Crystal, Symmetry, System, Method, Remark, Mean atomic volume [A^3/atom], experimental value
GaGeP, "P3m1, no. 156", -, MS-PBEl, -, 21.5, -
ScTe, P63/mmc, +0.8% biaxial strain in the (0001) plane, TM, -, 24.8, "unstrained ScTe (P63/mmc): volume = 24.71 Å³/atom (293 K, diffraction)"
PtCu3Al4, "P4/mmm, no. 123", -, r²SCAN+rVV10, -, 13.3, -
Ag3AuSe2, "R-3m, no. 166", -, MACE-MPA-0 (machine-learned potential), -, 30.5, Ag3AuSe2 (I4132): volume = 20.62 Å³/atom (diffraction)
2H-ScCuO2, -, at 2.5 GPa, DFT (PBEsol), -, 12.4, "ScCuO2 (P63/mmc) at ambient pressure: volume = 12.79 Å³/atom (250 K, diffraction)"
ZrIrSb, F-43m, -, r²SCAN+D3(BJ)+SOC, -, 20.9, -
strontium carbonate, "P21/m, no. 11", -, DFT (PBEsol), -, 13.1, SrCO3 (Pnma): volume = 12.95 Å³/atom (diffraction)
LuZrTi4Co6, I4/mmm, -, DFT (PBEsol), -, 13.7, -
CuNbO3, "C2/m, no. 12", +1% (001) biaxial strain, r2SCAN meta-GGA, -, 14.0, unstrained CuNbO3 (C2/m): volume = 13.54 Å³/atom (diffraction)
CuHg2InTeS3, "P1, no. 1", -, DFT (PBEsol), -, 25.0, -
Ba2MgS2BrCl, "I4mm, no. 107", -, DFT (PBEsol), -, 27.6, -
Si2GeSn, "R3m, no. 160", at 8 GPa, WC, -, 21.8, -
BeZnHg4TeSe5, "Cm, no. 8", -, SevenNet-0 (machine-learned potential), -, 27.8, -
PdNiCuAl, "I-4m2, no. 119", -, MACE-MPA-0 (machine-learned potential), -, 12.9, -
CaHfPt2, "P4/mmm, no. 123", -, HSE06 hybrid DFT, -, 20.2, -
AuAsTe4, C2/m, at 1.5 GPa, DFT (PBEsol), -, 25.5, -
CaPt3B, "P4mm, no. 99", -, BEEF-vdW, -, 16.3, -
BaSrCa2P2O, "I4mm, no. 107", -, HSE06 hybrid DFT, -, 24.6, -
anatase hafnium oxide, -, at 6 GPa, optB88-vdW, -, 13.7, HfO2 (P21/c) at ambient pressure: volume = 11.53 Å³/atom (diffraction)
Mg3HgTe4, "Pm, no. 6", -, DFT (PBEsol), -, 33.7, -
15R-SiC, R3m, at 20 GPa, GFN1-xTB (tight binding), -, 10.4, SiC (P3m1) at ambient pressure: volume = 10.35 Å³/atom (diffraction)
full-Heusler ZrRu2Sn, -, -, r²SCAN-L, -, 16.9, -
Cd3SeTe2, "C2/c, no. 15", -, DFT (PBEsol), -, 25.4, -
CsNa2Au3Bi2, "R-3m, no. 166", -, HSE06 hybrid DFT, -, 31.1, -
CdHgSeS, "Cc, no. 9", -, HISS, -, 26.9, -
MgZn3O4, "Cmmm, no. 65", -2.4% uniaxial strain parallel to [100], r2SCAN meta-GGA, -, 9.6, -
IrCo7, Fm-3m, -, rMS-RPBEl, -, 11.5, -
MgZnHfTiN4, "P2/m, no. 10", +2.4% (001) biaxial strain, r2SCAN meta-GGA, -, 10.9, -
YIrCoO6, P312, -, HSE06 hybrid DFT, not the ground state, 11.6, -
Sr3CaZn2N3Cl3, "Cm, no. 8", -, DFT (PBEsol), -, 19.0, -
BaIn2Te4, "P4/nbm, no. 125", -, r2SCAN meta-GGA, -, 38.7, -
SrPtAs2, P2/m, -, HISS, -, 23.5, -